Ti$_{3}$Co$_{3}$Ge$_{2}$Si [P3], V$_\text{Co}$[0] defect, 27-atom cell, from the pure elements by DFT (PBEsol) → formation energy 1.9 eV
H2CdO2 [P-3m1], neutral H vacancy, 30-atom cell, from the pure elements by PBE+D3(BJ) → formation energy 2.9 eV
Rh$_{2}$Sn (010) surface [Pnma], 8.4 Å film by revPBE → density of states within about 0.2 eV of the Fermi level 0.877 states/eV per atom
post-perovskite CaIrO$_{3}$ by DFT (PBE) → lattice constant a 3.216 Å, lattice constant b 9.864 Å, lattice constant c 7.361 Å, density 7.973 g/cm³, mean distance to the nearest neighbour 2.090 Å, mean distance from O to its 2 nearest neighbours 2.039 Å; vs observed: a = 3.147, b = 9.863, c = 7.299 Å (post-perovskite, Cmcm setting, quoted from earlier work, on the paper's own axes)
GeSb2Se4 [R3m], sheet, 1 layer by DFT-LDA (remark: doubtful) → ionization energy 5.9 eV
Li$_{5}$Al$_{4}$ (11$\bar{2}$0) surface [P$\bar{3}$m1], 6.7 Å film by DFT (PBE) → work function 4.0 eV
CdS, slab model of the (11$\bar{2}$0) surface, about 8 Å thick, with Te for the outermost S by DFT-LDA → electron affinity 4.2 eV
Sn$_{2}$Si$_{6}$C$_{7}$Ge [P3m1] by DFT (PBEsol) → lattice constant a 3.259 Å, lattice constant c 22.11 Å
Mo$_{2}$Pt$_{4}$NiSi$_{5}$ [Pm], Ge$_\text{Si}$ defect (site 5 of 5), 1 in 10 by AM05 (remark: doubtful: it includes the strain energy of another functional's geometry) → substitution energy 0.6 eV
Li$_{2}$Ga, slab model of the (010) surface, about 9 Å thick, with Zn for the outermost Li by DFT (PBEsol) → density of states within about 0.2 eV of the Fermi level 0.427 states/eV per atom
HfZrCN [P3m1], W$_\text{Zr}$ defect, 25% W by r2SCAN meta-GGA → density of states within about 0.4 eV of the Fermi level 0.239 states/eV per atom
Ba2H3NSe6 [P-62m] by PET-MAD-S 1.6+D3(BJ) (machine-learned potential) → volume 24 Å³ per atom
Mn$_{2}$IrPt [C2/m] by DFT (PBEsol) (remark: not the ground state) → volume 13 Å³ per atom
BeCo [Pm-3m] by r2SCAN meta-GGA → magnetic moment 0.2 μB per atom
ordered ReMoS$_{2.5}$Se$_{1.5}$ [Pm] by PBE+D3(BJ) → density of states within about 0.4 eV of the Fermi level 0.416 states/eV per atom, energy of mixing from Mo4S5Se3 and Re4S5Se3 in the Pm structure 30.35 meV/atom
MoSSe [P$\bar{3}$m1] by MACE-MPA-0+D3(BJ) (machine-learned potential) → volume 19 Å³ per atom